First-principles data

## orthorhombic neodymium copper germanide (Nd₃Cu₄Ge₄) [Immm], (0 1 1) facet
PET-MAD (on structures that it relaxed, not DFT) results
barrier to splitting gaseous H2 by a learned potential, which relaxed the structures: 0.00 eV
barrier to splitting adsorbed H2 by a learned potential, which relaxed the structures: 0.09 eV

## orthorhombic BeSiN2 [Pna21]
r2SCAN meta-GGA results
volume: 8.3 Å³ per atom
lab value: volume = 8.36 Å³/atom (diffraction)

## orthorhombic Ba-Ac-Al compound BaAcAl₆ [Amm2]
r2SCAN meta-GGA results
density: 4.35 g/cm³
energy above competing phases: 18 meV/atom
cohesive energy: 3.73 eV/atom
states at Fermi level: 0.45 per eV per atom

## cubic sodium lithium barium hydride (NaLiBa₂H₆) [Fm3̄m], start: r²SCAN
G₀W₀@r2SCAN results
least direct gap by G0W0 from r2SCAN: 4.17 eV
excess of the least direct gap over the band gap by G0W0 from r2SCAN: 0.00 eV

## β-NaFeO2-type lithium gallium selenide
DD-r2SCANH with spin-orbit coupling results
excess of the least direct gap over the band gap by DD-r2SCANH: 0.00 eV

## monoclinic HfSe₃ (hafnium triselenide) [P2₁/m]
vdW-DF-cx results
density: 7.56 g/cm³
energy above competing phases: -38 meV/atom
states at Fermi level: 0.17 per eV per atom

## HfOs [Pm-3m], (211) surface
r2SCAN meta-GGA results
work function: 3.59 eV

## tetragonal thallium lanthanum thorium nitride (TlLaThN₂) [I4mm], without spin polarization
r2SCAN meta-GGA results
volume: 23.5 Å³ per atom

## monoclinic copper tantalum oxide (CuTa₃O₈) [C2/c]
HSE06 hybrid DFT results
theoretical least direct gap: 2.23 eV

## tetragonal potassium beryllium arsenide (KBeAs) [P4/nmm]
r2SCAN+rVV10 results
theoretical least direct gap: 1.40 eV

## CrB-type vanadium monoboride [Cmcm]
r2SCAN meta-GGA results
volume: 9.0 Å³ per atom
lab value: volume = 9.16 Å³/atom (295 K, diffraction)

## tetragonal Ca1 Ge1 N2 [I4̄2d]
r2SCAN meta-GGA results
density: 4.45 g/cm³
cohesive energy: 4.68 eV/atom

## WS₂:Nb ([Nb] = 10^20.54 cm⁻³, growth temperature 1100 °C, anion share 0.6)
VASP (PBEsol with hybrid band edges) results
remark: an upper limit
log10 of the compensating charge per cm³: 12

## rhombohedral aluminum vanadium rhenium oxide (Al₂V₂Re₂O₁₅) [R32]
r2SCAN meta-GGA results
volume: 15.6 Å³ per atom

## trigonal magnesium tin iodide (MgSnI₄) [P3̄m1]
r2SCAN+rVV10 results
volume: 37.3 Å³ per atom

## cubic Pt-Cu-Ga compound Pt₂CuGa [Fm3̄m]
DFT (PBE) results
net moment: 0.00 μB per atom

## HfZr2 [C2/m], (001) surface
r2SCAN meta-GGA results
surface energy: 1.78 J/m²

## hexagonal ScPo (scandium polonide) [P6₃/mmc]
r2SCAN+rVV10 results
volume: 27.8 Å³ per atom
lab value: volume = 26.50 Å³/atom (diffraction)

## B2 nickel monoaluminide [Pm3̄m]
DFT (PBEsol) results
density: 6.07 g/cm³
states at Fermi level: 0.40 per eV per atom
lab value: density = 5.9 g/cm³ (298 K)

## GaAs:Si ([Si] = 1×10¹³ cm⁻³, ε = +0.44%)
VASP (r2SCAN) results
remark: the next with an even envelope
splitting to the next level: 17.6 meV

## monoclinic Br3 Cs1 Si1 [P2₁/m]
DD-RSH-CAM with spin-orbit coupling results
theoretical excess of the least direct gap over the band gap by DD-RSH-CAM: 0.04 eV

## hexagonal Rb-Pt-Tl-Pb compound Rb₂Pt₃Tl₄Pb [P6/mmm]
r2SCAN meta-GGA results
energy of formation: -0.19 eV per atom

## monoclinic scandium beryllium aluminum carbide (ScBe₃AlC₃) [P2₁/m], (1 0 2̄) facet
r2SCAN meta-GGA results
surface energy: 1.85 J/m²

## ZnTe grown at 1000 °C with anion share 0.27, incorporating 11% ZnSe and 10^17.87 phosphorus atoms per cm³
HSE (33% exact exchange) results
acceptor level: 0.0836 eV